DFT results

[r2SCAN+D3(BJ)] MoTe2 (P21/m), +1% uniaxial strain along [010]: density of states within about 0.4 eV of the Fermi level = 0.312 states/eV per atom, energy relative to the unstrained cell = 0.712 meV/atom, uniaxial stress, positive in tension = 0.919 GPa
[PET-OMat-S (machine-learned potential)] AgP3 (Pm-3m) (remark: doubtful: the cell is unstable against strain in DFT): elastic constant C11 = 57.85 GPa, elastic constant C12 = 101.0 GPa, elastic constant C44 = -14.86 GPa
[LDA] ordered Si0.125Ge0.875 (Amm2), +2% uniaxial strain parallel to [010]: lowest optical phonon at the zone centre (negative if imaginary) = 58.18 cm⁻¹
[PBE+D3(BJ)] MoNbS4 (P-6m2), -0.5% uniaxial strain parallel to [1-100]: volume = 17.9 Å³ per atom
[rSCAN] NbHfCSi (R3m): density of states within about 0.2 eV of the Fermi level = 0.682 states/eV per atom, mean Fermi velocity = 3.530 10⁵ m/s
[GGA-PBE] ZnP3 (R-3m): volume = 17.3 Å³ per atom
[PBE+D3(BJ)] HgBaO2 (R-3m): volume = 24.7 Å³ per atom; vs experiment: HgBaO2 (P6322): volume 20.59 Å³/atom (diffraction)
[PET-OMAD-S (machine-learned potential)] ordered Mg0.5Zn0.5O (Cmmm), (001) plane strained biaxially by -0.8%: lowest optical phonon at the zone centre (negative if imaginary) = 64.89 cm⁻¹
[rigid-ion Morse (force field)] SnZrSr2O6 (P4mm): volume = 14.0 Å³ per atom
[GGA-PBEsol] WK2F4Cl2 (P4/mmm) (remark: doubtful: it includes the strain energy of another functional's geometry): formation energy = -1.77 eV per atom
[GGA-PBE] HfSi6C7 (R3m): theoretical smallest direct gap = 1.285 eV
[GGA-PBEsol] SnMg6P (Amm2): formation energy = -0.11 eV per atom